Q: What does r2SCAN+U+rVV10 give for CrK₃I₃Cl₂ in C2/c?
A: The atomic volume is 33.9 Å³/atom.

Task: estimate the r2SCAN meta-GGA result for IrRhFe in Amm2.
Answer: atomic volume 13.5 Å³/atom

Task: estimate the r2SCANh result for Mg3ZnO4 in Cmmm.
Answer: atomic volume 9.3 Å³/atom

Task: estimate the r2SCAN meta-GGA result for AuTlI₂ in I4₁/amd.
Answer: atomic volume 38.7 Å³/atom

Q: What does PBE0 give for BeP2O6 in P43212?
A: The atomic volume is 12.0 Å³/atom.
As measured, BeP2O6 (P21/c) has a volume of 11.51 Å³/atom (diffraction).

Task: estimate the r2SCAN meta-GGA result for ordered Mg₀.₅Cd₀.₅Pd in I4/mmm.
Answer: atomic volume 16.3 Å³/atom

Q: What does r2SCAN meta-GGA give for Ir₅FeHf₂B₂ in P4/mbm?
A: The atomic volume is 13.5 Å³/atom.

Task: estimate the r2SCAN meta-GGA result for Ga₂ZnNb in I4̄m2.
Answer: atomic volume 15.6 Å³/atom

Task: estimate the DFT (PBE) result for double perovskite TaYSr₂O₆.
Answer: atomic volume 14.4 Å³/atom
When TaYSr2O6 (P21/c) is measured, the volume is 14.04 Å³/atom (293 K, diffraction).

Task: estimate the r2SCAN+rVV10 result for GdKGeTe₄ in P2₁.
Answer: atomic volume 34.9 Å³/atom

Task: estimate the r2SCAN+rVV10 result for Zn₃Te₂I₂ in Fmm2.
Answer: atomic volume 31.3 Å³/atom

Task: estimate the DFT (PBE) result for C11b PdZr₂.
Answer: atomic volume 20.2 Å³/atom
In experiments on it, the volume is 19.87 Å³/atom (diffraction).